Computed values

r²SCAN gives AlZr3GeSiSe3 (P-4m2) a degree of elongation of the equilibrium particle shape of 1, an ECS flatness of 4.63, a surface area fraction of the dominant form on the equilibrium crystal shape of 68 %, an area-weighted mean surface energy from the Wulff construction of 0.58 J m-2, an E_form (5 nm NP) of -1.030 eV/atom and a Wulff crystal sphericity of 0.64.
r²SCAN predicts that Ta5Ge2Si (I4/mcm) has a cell volume per atom of 16 Å³/atom.
r2SCAN+rVV10 predicts that SrY3Si4 (Cmcm) has an E_f of -0.8 eV/atom.
r2SCAN+U gives MnFeSnSb2(PO4)6 (R3) a cell volume per atom of 13 Å³/atom.
r²SCAN gives Sc6UO12 (R-3) an E_f of -3.7 eV/atom.
r2SCAN+rVV10 gives Ba3BiO (Pm-3m) a cell volume per atom of 32 Å³/atom.
r²SCAN predicts that a (01-15)-oriented rhombohedral K2Sn2O3 surface has a specific surface energy of 0.5 J m-2.
r²SCAN predicts that BaGa4O7 (P312) has a D_calc of 5.72 g/cm³ and a cohesive energy per atom of 5.08 eV/atom.
r²SCAN gives Cu6AuGa3Al4O14 (R3) a cell volume per atom of 10 Å³/atom.
G₀W₀@r2SCAN, before the exciton predicts that TiSn5O12 (P2/c) has a calculated fundamental gap from G0W0 without electron–hole interaction of 4.23 eV.
r2SCAN+rVV10 gives BaSr3Mg8N8 (P2/m) an E_f of -0.9 eV/atom.
r²SCAN gives Nb6Si2O11 (P-3m1) an incompressibility of 224 GPa.
r²SCAN predicts that H at an interstitial site (H_i) in Fe3Co2Si3 (P63/mcm) (remark: in a cell of 32 atoms) has a H binding energy (one added atom) of 0.07 eV and a relaxation volume Ω_rel of an interstitial hydrogen atom of -0.1 Å3.
HSE06 predicts that KAc2GaSe5 (I4/mcm) has a cell volume per atom of 30 Å³/atom.
RPBE gives a (010)-oriented Ni8PdPt3Ir4O32 surface (Pmm2) an E_ads of OH (RPBE) of 0.76 eV, an E_ads of OOH (RPBE) of 3.90 eV and an OH adsorption energy minus OOH adsorption energy using the RPBE functional of -3.14 eV.
r²SCAN predicts that CsLiBa2TiNb2O10 (C2/m) has an E_f of -3.0 eV/atom.
r²SCAN predicts that Ta3Nb2S2 (I4/mmm) has an E_f of -0.7 eV/atom.
r2SCANh predicts that corundum-type V2O3 (R-3c) (remark: the magnetic order is undecided) has a magnetic moment of 0.0 Bohr magnetons per atom.
r²SCAN gives a (201)-oriented Pt3Ga2Si4 surface (C2/m) a work function of 4.9 eV.
r2SCAN+U+rVV10 predicts that tetragonal BiFeO3 has a cell volume per atom of 13 Å³/atom. As measured, BiFeO3 (R3c) has a volume of 12.47 Å³/atom (295 K, diffraction).
r2SCAN+rVV10 predicts that W3Te2Se4 (Cm) has a cell volume per atom of 23 Å³/atom.
r²SCAN predicts that ZnSn5(PO4)6 (R3) has a magnetic moment of 0.0 Bohr magnetons per atom.
r²SCAN gives AlHfF7 (Pnma) a magnetic moment of 0.0 Bohr magnetons per atom.
derived from HSE06, and from the study of a defect (r2SCAN+rVV10, against HSE06's band edges) predicts that Pb on the Bi site (Pb_Bi) in alpha-Bi2O2(SeO3) has an energy separation between the dopant's acceptor level and the closer band edge of 1.14 eV.
the study of a defect (r2SCAN, against HSE06's band edges) predicts that Si on the vanadium site (Si_V) in TlUVO6 (P21/c) has a ΔHf of the defect at EF = E_VBM + Eg/2 in its most favorable growth limit of 1.55 eV.
r²SCAN gives La2O3 (R-3m) a magnetic moment of 0.0 Bohr magnetons per atom.
DD-r2SCANH with spin-orbit coupling gives MgAlTaWN4 (Pmn21) a calculated Eg of 1.3 eV.
r²SCAN predicts that MgFe2Ir4Be (I41/amd) has a largest atom-resolved magnetic moment of 3.34 Bohr magnetons, a net magnetization of 0.92 T, a magnitude of the spin polarisation of the Fermi-level density of states of 69 % and a min(E_non-FM) − EFM of 93 meV per magnetic atom.
r²SCAN gives SrPbIn2Ge8N14 (P1) a hydrogenic donor ionization energy ED of 6.9 meV, an effective donor Bohr radius aD of 42.8 angstrom and a static dielectric constant for point-charge screening of 24.4.
r2SCAN+U predicts that FeTaO4 (C2/m) has a magnetic moment of 0.0 Bohr magnetons per atom.
r²SCAN predicts that La3SnN (R-3m) (remark: the magnetic order is undecided) has a largest atom-resolved magnetic moment of 0.06 Bohr magnetons, a net magnetization of 0.04 T and a magnitude of the spin polarisation of the Fermi-level density of states of 3 %.
r²SCAN predicts that CsTa2Se4 (Pmmn) has a shear modulus of 22 GPa and a Young's modulus of 57 GPa.